Calculated properties

1. Sr8Ga7 (P213, #198): r²SCAN atomic volume 32 A^3/atom [experimental value: volume = 32.43 Å³/atom (diffraction)]
2. Gd3CuO6 (P-1): r2SCAN+U bulk modulus B 137 GPa
3. ZrMo2O8 (P-3m1), (0001) surface: r2SCAN+rVV10 CBM depth below vacuum (semi-local functional) 5.67 eV, IE (semilocal DFT) 9.21 eV
4. ZrTi2Ga4 (I4/mmm, #139): r²SCAN total magnetic moment per atom 0.0 μ_B/atom
5. NaNiIO6 (P312, #149): r2SCAN+U total magnetic moment per atom 0.0 μ_B/atom
6. Sc2RhGa (P4/mmm, #123): r2SCAN+rVV10 formation enthalpy -0.9 eV/atom
7. Zr16B (P-3m1, #164), non-spin-polarized: r²SCAN mass per unit volume 6.31 g/cm3, atomization energy per atom 5.75 eV/atom, density of states at the Fermi level 0.675 per eV per atom
8. NiPdGe (001) surface (P4/nmm, #129): RPBE RPBE adsorption energy of O 1.67 eV, ΔE_ads(CO) at the RPBE level -0.66 eV, energy of adsorption of O minus that of CO using the Hammer–Hansen–Nørskov revised PBE (RPBE) functional 2.34 eV
9. Ta7Nb8PtC16 (P-1, #2): r²SCAN total magnetic moment per atom 0.0 μ_B/atom
10. Sc3ZrO6 (Ia-3, #206): r2SCAN+rVV10 atomic volume 12 A^3/atom
11. Ba2ZnSi2O7 (010) surface (C2/c, #15): r2SCAN+rVV10 IE (semilocal DFT) 3.94 eV, CBM depth below vacuum (semi-local functional) -0.81 eV
12. BeSiSb2 (I-42d): r2SCAN+rVV10 bulk modulus B 64 GPa
13. V36C23P (Pmm2, #25), non-spin-polarized: r²SCAN atomic volume 10 A^3/atom
14. HfZr5C5 (C2/m, #12): r²SCAN bulk modulus B 204 GPa
15. Sc3Ni6Ge2 (Im-3m, #229): r²SCAN mean formation energy of a set of vacancies 1.66 eV
16. Cd2OS (I-42d, #122): derived from HSE06, and from the study of doping limits (r2SCAN, against HSE06's band edges) energy difference between the n-type and p-type doping limits 2.62 eV